With PBEsol+D3, we obtain for a sheet of GaSe an ionisation energy of 5.8 eV.

Calculations on the (11-20) surface of GaAl2Sb3 (space group P3m1) (8.8 Å film) with DFT-r2SCAN yield an ionisation energy of 5.0 eV.

Calculations on the (010) surface of Sc2Se3 (space group Pnma) (3.8 Å film) with DFT-r2SCAN yield an ionisation energy of 6.6 eV.

Calculations on the (0001) surface of LuInO3 (space group R-3) (9.8 Å film) with DFT-r2SCAN yield an ionisation energy of 3.9 eV.

With DFT-PBEsol, we obtain for the (11-20) face of Cd2MgPAs (space group P3m1) (8.4 Å slab) an ionisation energy of 4.5 eV.

Calculations on the (0 0 1) face of ordered Sc0.5In0.5N (space group I41/amd) (6.8 Å slab) with DFT-PBEsol yield an ionisation energy of 3.9 eV.

Calculations on a 2D slab of ZrHfSeS3 with DFT-HSE06 yield an ionisation energy of 6.7 eV.

Calculations on a thin (110)-oriented layer of SnTiS4 (with a thickness of about 8 Å, orientation given in the ordered crystal's own axes) with DFT-r2SCAN yield an ionisation energy of 6.3 eV.

With HSEsol, we obtain for the (11-20) surface of Sn2GeSeTe2 (space group P3m1) (6.5 Å film) an ionisation energy of 5.1 eV.

Calculations on the (11-20) surface of In2NP (space group P3m1) (7.6 Å film) with DFT-PBEsol yield an ionisation energy of 5.3 eV.

With PW91, we obtain for a 2D slab of Ga4Al2Se5S (remark: doubtful) an ionisation energy of 6.0 eV.

Calculations on the (1 0 0) face of tetragonal rutile SnO2 (7.2 Å slab) with HSE06@PBE yield an ionisation energy of 9.2 eV. Experiment gives SnO2 (P42/mnm) an ionisation energy of 8.6 eV.

With DFT-PBEsol, we obtain for the (010) surface of GeSe2 (space group Fdd2) (9.8 Å film) an ionisation energy of 5.7 eV.

With DFT (LDA), we obtain for a sheet of Sb4Se3Te3 (space group Cm) (1 layer) (remark: doubtful) an ionisation energy of 5.4 eV.

Calculations on the (0 1 0) face of HgCdMgTe3 (space group Imm2) (4.6 Å slab) with DFT-PBEsol yield an ionisation energy of 5.4 eV.

With HSEsol, we obtain for a sheet of BiSbSe3 (space group R3m) (1 layer) (remark: doubtful) an ionisation energy of 6.1 eV.

With DFT-r2SCAN, we obtain for a 2D slab of BN (space group P-6m2) (4-layer stack) (remark: doubtful) an ionisation energy of 6.1 eV.

Calculations on the (100) surface of TaAs (space group I41md) (6.9 Å film) with DFT-PBE yield an ionisation energy of 4.8 eV.

Calculations on the (0 1 0) face of Al5PAs3Sb (space group Imm2) (8.2 Å slab) with DFT-PBE yield an ionisation energy of 5.0 eV.

With PBE0, we obtain for the (11-20) face of In2CS (space group R3m) (9.6 Å slab) an ionisation energy of 5.4 eV.

With PBE+D4, we obtain for a thin (11-20)-oriented layer of GaSb (approximately 8 Å thick) an ionisation energy of 4.7 eV.

With optB86b-vdW, we obtain for the (11-20) face of AlInMgO4 (space group R3m) (8.3 Å slab) an ionisation energy of 5.9 eV.

With DFT (LDA), we obtain for the (1 0 0) face of ordered Si1.5Ge0.5C (space group C2) (15.2 Å slab) an ionisation energy of 5.0 eV.

With PBE+D3(BJ), we obtain for a 2D slab of TiZrHfS6 (space group R3) (2-layer stack) an ionisation energy of 6.2 eV.

With DFT-r2SCAN, we obtain for the (11-20) face of CuPt-ordered GaP0.5As0.5 (8.0 Å slab) an ionisation energy of 5.3 eV.

With DFT-PBE, we obtain for the (010) surface of MgSn2O3 (space group P21/m) (6.0 Å film) an ionisation energy of 4.5 eV.

Calculations on the (001) surface of GeTe (space group Pnma) (8.5 Å film) with DFT-PBEsol yield an ionisation energy of 4.7 eV.

With PBE+D3(BJ), we obtain for a 2D slab of BeSnS2 (space group Cm) (3-layer stack) (remark: doubtful) an ionisation energy of 6.0 eV.

With rev-vdW-DF2, we obtain for a 2D slab of GeSb2Se4 (space group R3m) (1L nanosheet) (remark: doubtful) an ionisation energy of 5.8 eV.

With DFT-r2SCAN, we obtain for a 2D slab of Sb2TeS2 an ionisation energy of 5.2 eV.

With vdW-DF, we obtain for the (1 0 0) face of ordered SnS0.5Se0.5 (space group Pmn21) (4.1 Å slab) an ionisation energy of 4.9 eV.

Calculations on a 2D slab of orthorhombic GeSe (3-layer stack) with DFT (LDA) yield an ionisation energy of 4.7 eV. Experimentally, GeSe (orthorhombic layered, Pnma) has an ionisation energy of 5.48 eV (XPS).